CdPbSe2 (C2/m) by PET-OMAD-S (machine-learned potential) -> polycrystalline shear wave velocity 1.733 km/s, Debye temperature Θ<sub>D</sub> from the average sound velocity 196.8 K
Zn<sub>3</sub>CdS<sub>2</sub>Se<sub>2</sub> (Amm2, no. 38) by DFT-LDA -> polycrystalline shear wave velocity 2.340 km/s, Debye temperature Θ<sub>D</sub> from the average sound velocity 280.6 K
Hg2SeS (P1) by MACE-MPA-0+D3(BJ) (machine-learned potential) -> polycrystalline shear wave velocity 1.272 km/s, Debye temperature Θ<sub>D</sub> from the average sound velocity 144.2 K
Zn<sub>3</sub>Mg<sub>3</sub>S<sub>2</sub>TeSe<sub>3</sub> (Cm, no. 8) by DFT (PBEsol) -> polycrystalline shear wave velocity 2.253 km/s, Debye temperature Θ<sub>D</sub> from the average sound velocity 261.1 K
NbHf<sub>3</sub>Ta<sub>4</sub>C<sub>4</sub> (P1, no. 1) by SevenNet-l3i5 (machine-learned potential) -> polycrystalline shear wave velocity 2.506 km/s, Debye temperature Θ<sub>D</sub> from the average sound velocity 339.6 K
MoBaO<sub>4</sub> (P2<sub>1</sub>/m, no. 11) by DFT (PBEsol) -> polycrystalline shear wave velocity 1.761 km/s, Debye temperature Θ<sub>D</sub> from the average sound velocity 229.4 K; vs expt.: MoBaO4 (I41/a): Debye temperature = 295 K (calorimetric, relaxation calorimetry at very low temperatures)
La2LuAlO6 (P21/c) by DFT (PBEsol) -> polycrystalline shear wave velocity 3.263 km/s, Debye temperature Θ<sub>D</sub> from the average sound velocity 465.9 K
In<sub>2</sub>ZrHf<sub>3</sub> (P-3m1, no. 164) by PET-OMAD-S (machine-learned potential) -> polycrystalline shear wave velocity 2.099 km/s, Debye temperature Θ<sub>D</sub> from the average sound velocity 252.1 K